| Formula | Space group | Case | Theory | Remark | Result | expt. |
|---|---|---|---|---|---|---|
| AgSc₂In | Pmmm, No. 47 | - | WC | - | DOS within ~0.2 eV of E_F 0.817 states/eV per atom; average Fermi velocity 2.757 10⁵ m/s | - |
| YGe₃ | Cmcm, No. 63 | (010)-plane biaxial strain: +2.4% | AM05 | - | computed band-gap energy 0.00 eV | - |
| BSi₂As | I4̄2d, No. 122 | (001)-plane biaxial strain: +1.5% | HSE06 | - | volume 16.4 Å³/atom | - |
| TiNb₅W₂Al₄ | I4mm, No. 107 | - | r²SCAN | - | a 4.743 Å; c 17.75 Å; calculated density 8.219 g/cc; mean distance to the closest neighbouring atom 2.788 Å; smallest first-neighbour distance of titanium 2.791 Å; longest Ti bond length in the first coordination shell 3.354 Å | - |
| KInCl4 | I-4 | - | PBEsol | - | conduction-band effective mass 0.64 m0 | - |
| LiMgPtSn | F4̄3m, No. 216 | - | OFR2 | - | formation energy -0.67 eV/atom | - |
| Cr₄Ni | Fmmm, No. 69 | - | r²SCAN | - | volume 11.1 Å³/atom | - |
| BaLi₂Se₂ | I4/mmm, No. 139 | - | PET-OMAD-S (machine-learned potential) | without LO-TO splitting | highest-frequency Γ mode without LO–TO splitting 388 cm^-1 | - |
| TiZrTa2Ge2 | I4mm | - | PBEsol | - | C33 319.6 GPa; C44 66.88 GPa; polycrystalline Poisson's ratio ν (Hill average) 0.342 | - |
| Ir4P4TeSe3 | R3 | - | r2SCAN+SOC | doubtful: it includes the strain energy of another functional's geometry | formation energy -0.66 eV/atom | - |
| In₄GaP₄As | Imm2, No. 44 | - | PET-MAD-S 1.6 (machine-learned potential) | - | G_Hill 32.60 GPa; Hill-averaged Young's modulus 83.80 GPa; polycrystalline Poisson's ratio ν (Hill average) 0.285; empirically predicted hardness H_V 4.923 GPa; longitudinal sound velocity v_l (polycrystalline) 4.743 km/s; isotropic aggregate V_S 2.600 km/s | - |
| rock-salt InTe | - | -1% [111] uniaxial strain | CHGNet 0.3.0 (machine-learned potential) | - | strain energy E_s 0.002 meV per atom; σ (uniaxial, tension positive) -0.002 GPa | - |
| Al3P2As | Imm2 | +0.5% biaxial strain in the (100) plane | optB88-vdW | - | volume 21.8 Å³/atom | - |
| cubic Cs₂AgBiCl₆ | - | (001)-plane biaxial strain: -0.8% | LDA | - | volume 28.4 Å³/atom | unstrained Cs2AgBiCl6 (Fm-3m): volume 31.43 Å³/atom (293 K, diffraction) |
| BaSrAg₄Ge₂Si₂ | Amm2, No. 38 | +4.5% biaxial (001) strain at constant perpendicular cell length | r²SCAN | - | mean distance to the closest neighbouring atom 2.756 Å; smallest first-neighbour distance of barium 3.525 Å; longest Ba bond length in the first coordination shell 3.603 Å | - |
| CaScSb | P4/nmm, No. 129 | - | PBEsol | - | C33 100.6 GPa; C44 30.16 GPa; free-carrier plasma energy averaged over all directions 2.127 eV; in-plane Drude plasma frequency 2.169 eV; Drude plasma energy ħω_p along the c axis 2.041 eV; orientationally averaged ρλ figure of merit 23.62 10⁻¹⁶ Ω m² | - |
| CaSn2 | P-3m1 | +3% uniaxial strain along [11-20] | HSE06 | - | computed band-gap energy 0.00 eV | - |
| Ba4Cd | P-1 | - | HISS | - | computed band-gap energy 0.00 eV | - |
| NaCaAlH6 | F-43m | on the lattice of NaSrAlH6 | EV93 | - | average ε_∞ 3.529; isotropically averaged refractive index n(λ → ∞) 1.879; linear birefringence (e-ray index minus o-ray index) 0.000 | - |
| Zr2InN | P63/mmc | +2% biaxial strain in the (11-20) plane | vdW-DF3-opt2 | - | DOS within ~0.2 eV of E_F 0.426 states/eV per atom | - |
| CsGeF₃ | P2₁/m, No. 11 | - | SevenNet-l3i5+D3(BJ) (machine-learned potential) | - | bulk modulus B 14 GPa | - |
| ScAgZnAl | F4̄3m, No. 216 | - | PBEsol | - | bulk modulus B 101 GPa | - |
| AuSn₂Sb | R3m, No. 160 | - | PBEsol | without LO-TO splitting | highest-frequency Γ mode without LO–TO splitting 126 cm^-1 | - |
| V10CoNi | C2/m | - | MACE-MPA-0 (machine-learned potential) | - | Debye temperature from elastic wave velocities 419.9 K | - |